{"formula": "monoclinic HfTiO₄ (hafnium titanate)", "sg": "C2/m", "case": "(100)-oriented surface, d_slab = 12.1 Å", "xc": "DFT (r2SCAN)", "computed min. direct gap [eV]": 3.986}
{"formula": "monoclinic AlGa₂B₃P₆", "sg": "Cm", "xc": "DFT (LDA)", "remark": "doubtful: it includes the strain energy of another functional's geometry", "excess enthalpy over a mechanical mixture of R3m GaBP₂ and R3m AlBP₂ [meV/atom]": 0.923}
{"formula": "tetragonal GeSc₂Te₄", "sg": "I4̄m2", "xc": "DFT-PBEsol", "mean atomic volume [Å3/atom]": 28}
{"formula": "monoclinic LiBO₂ (lithium metaborate)", "sg": "P2₁/c", "case": "(010)-oriented surface, d_slab = 10.9 Å", "xc": "DFT-PBEsol", "VBM depth below vacuum [eV]": 6.4}
{"formula": "AlPSe4", "sg": "C2", "case": "neutral Se-on-P antisite, 36-atom cell, from the pure elements", "xc": "DFT (LDA)", "remark": "doubtful: it includes the strain energy of another functional's geometry", "defect formation energy [eV]": 2.0}
{"formula": "monoclinic PtSSe", "sg": "P2₁/m", "case": "2D slab, 1 ML", "xc": "DFT (LDA)", "VBM depth below vacuum [eV]": 6.0}
{"formula": "trigonal Cd₂ZnSTe₂", "sg": "P3m1", "xc": "DFT-PBE", "computed width of the largest electronic gap close to E_F [eV]": 0.298, "computed energy of the lowest unoccupied state relative to the highest occupied state [eV]": 0.298}
{"formula": "tetragonal Co₃NiSi₈", "sg": "I4/mmm", "case": "neutral antisite Si on the Co sublattice (Si_Co) (site 2 of 2), relative to the pure elements, supercell of 24 atoms", "xc": "DFT-PBE", "defect formation energy [eV]": 3.0}
{"formula": "B3 aluminum phosphide", "case": "(110)-oriented surface, d_slab = 15.5 Å", "xc": "DFT (r2SCAN)", "remark": "doubtful: it includes the strain energy of another functional's geometry", "specific surface energy [J m-2]": 1.1}
{"formula": "rhombohedral GeSb₂Se₄", "sg": "R3m", "xc": "r2SCAN+rVV10", "remark": "doubtful: the gap is so narrow that the bands may be inverted", "hole conductivity effective mass (directional harmonic mean) [m₀]": 0.189}
{"formula": "GeSiO4", "sg": "I41md", "xc": "DFT-PBE", "computed min. direct gap [eV]": 3.010}
{"formula": "rhombohedral GaS (gallium(II) sulfide)", "sg": "R3̄m", "case": "2D slab, thickness of 2 layers", "observed": "GaS (3-layer polytype, R-3m): band gap = 2.55 eV (film, room-temperature photoluminescence)", "xc": "HSE06@PBE", "computed min. direct gap [eV]": 2.974}
{"formula": "Ga6TeS2Se3", "case": "sheet", "xc": "DFT (r2SCAN)", "remark": "doubtful", "electron affinity [eV]": 3.4}
{"formula": "monoclinic NiCu₅", "sg": "P2/m", "case": "(001)-oriented surface, d_slab = 6.2 Å", "xc": "DFT-PBE", "specific surface energy [J m-2]": 1.3}
{"formula": "cubic aluminum arsenide", "case": "(110)-oriented surface, d_slab = 10.0 Å", "observed": "AlAs (F-43m): ionisation energy = 6 eV", "xc": "HSEsol", "VBM depth below vacuum [eV]": 5.8}
{"formula": "hexagonal MoC (molybdenum monocarbide)", "sg": "P6₃/mmc", "case": "(101̄0)-oriented surface, d_slab = 7.5 Å", "xc": "PW91", "remark": "doubtful: it includes the strain energy of another functional's geometry", "specific surface energy [J m-2]": 2.2}
{"formula": "monoclinic HfTiGeSi₃", "sg": "C2", "xc": "PET-OMat-S (machine-learned potential)", "mean atomic volume [Å3/atom]": 16}
{"formula": "hexagonal AcN (actinium nitride)", "sg": "P6₃mc", "case": "La substituting for Ac (La_Ac), 1 in every 18 substituted", "xc": "MACE-MPA-0 (machine-learned potential)", "substitutional energy [eV]": -0.5}
{"formula": "Hf2VN3", "sg": "P-3m1", "xc": "DFT (r2SCAN)", "lattice constant a [Å]": 3.146, "cell length c [Å]": 14.92}
{"formula": "L1₁-ordered PtCu", "case": "(112̄0)-oriented surface, d_slab = 5.5 Å", "xc": "DFT-PBE", "vacuum work function [eV]": 5.1}
{"formula": "monoclinic Ti₅NbN₆", "sg": "C2/m", "xc": "DFT-PBEsol", "near-Fermi-level density of states (DOS, window half-width ≈ 0.4 eV) [states/eV per atom]": 0.422}
{"formula": "tetragonal Ba₂ZrSnO₆", "sg": "P4/mmm", "case": "neutral vacancy on the O sublattice (V_O) (next to 2 Zr), relative to the pure elements, supercell of 30 atoms", "xc": "SCAN", "remark": "doubtful: it includes the strain energy of another functional's geometry", "defect formation energy [eV]": 7.2}
{"formula": "CdHg2Te3", "sg": "P3m1", "case": "neutral Cd vacancy, 24-atom cell", "xc": "DFT-PBEsol", "average outward movement of the atoms coordinating the defect site [Å]": -0.267, "maximum host-atom displacement Δr_max [Å]": 0.319}
{"formula": "orthorhombic SrCu₂O₃", "sg": "Pmmn", "case": "(100)-oriented surface, d_slab = 3.9 Å", "xc": "SevenNet-l3i5 (machine-learned potential)", "specific surface energy [J m-2]": 0.8}
{"formula": "cubic KRbCrF₆", "sg": "F4̄3m", "xc": "MACE-MPA-0 (machine-learned potential)", "polycrystalline shear wave velocity [km s⁻¹]": 2.026, "Debye temperature derived from elastic moduli [K]": 251.4}
{"formula": "InGaAsSb", "sg": "R3m", "case": "(11-20) surface, 8.8 Å film", "xc": "DFT-PBE", "VBM depth below vacuum [eV]": 4.7}
{"formula": "orthorhombic InSe (indium monoselenide)", "sg": "Pnnm", "case": "(010)-oriented surface, d_slab = 5.5 Å", "xc": "DFT (r2SCAN)", "remark": "doubtful: it includes the strain energy of another functional's geometry", "specific surface energy [J m-2]": 0.5}
{"formula": "IrO2", "sg": "P42/mnm", "case": "N substituting for O, 1 in 16", "xc": "r2SCAN+D3(BJ)-ATM", "substitutional energy [eV]": 1.9}
{"formula": "TiVTe4", "sg": "P2/m", "case": "sheet, 1 layer", "xc": "rVV10", "magnetization M [Bohr magnetons per atom]": 0.2}
{"formula": "W3MoS6Se2", "sg": "Cm", "xc": "DFT (LDA)", "hole conductivity effective mass (directional harmonic mean) [m₀]": 0.705}
{"formula": "tetragonal CuSe (copper(II) selenide)", "sg": "P4/nmm", "case": "neutral Se self-interstitial (Seᵢ), 32 atoms per supercell", "xc": "PBE+D3(BJ)", "maximum host-atom displacement Δr_max [Å]": 2.178}
{"formula": "α-ZrNI", "sg": "Pmmn", "case": "sheet, 2 layers", "xc": "DFT (LDA)", "VBM depth below vacuum [eV]": 6.1}